Calculated properties

When Cu (Fm-3m) is measured, the shear modulus is 44.1 GPa (291 K), the Young's modulus is 123 GPa (fcc), the C11 is 168 GPa (fcc, single crystal, 298 K) and the C12 is 123 GPa (fcc, single crystal, 298 K). DFT (PBEsol) predicts that Cu (copper) has a DOS within ~0.2 eV of E_F of 0.299 states/eV per atom, a Fermi-surface average of v_F of 10.92 10⁵ m/s, a shear modulus (VRH average) of 58.30 GPa, a Young's modulus (Voigt–Reuss–Hill average) of 156.4 GPa, a single-crystal elastic constant C11 of 204.4 GPa and a single-crystal elastic constant C12 of 145.0 GPa.
As measured, unstrained CoNi3 (alloy, Fm-3m) has an ordered moment of 1.9 μB (for Co, neutron diffuse scattering). DFT-LDA predicts that tetragonal CoNi₃ (I4/mmm) (+3% strain along [001], no Poisson relaxation) has a DOS within ~0.2 eV of E_F of 1.329 states/eV per atom, a Fermi-surface average of v_F of 2.496 10⁵ m/s, a degree of spin polarisation around E_F of -73.50 % and a maximum spin magnetic moment on a single atom of 1.659 μB.
DFT (PBEsol) predicts that tetragonal TaNbRu₆ (P4/mmm) (biaxially strained by +1.5% in the (100) plane) has a DOS within ~0.2 eV of E_F of 1.170 states/eV per atom, a strain energy per atom of 6.710 meV per atom and a direction-averaged in-plane stress σ_ip (positive for tension) of 5.125 GPa.
DFT (PBE) predicts that orthorhombic Mn₂PtNi₅ (Pmmm) (uniaxially strained by +2% along [100]) has a DOS within ~0.2 eV of E_F of 1.049 states/eV per atom, a degree of spin polarisation around E_F of 11.85 % and a maximum spin magnetic moment on a single atom of 3.236 μB.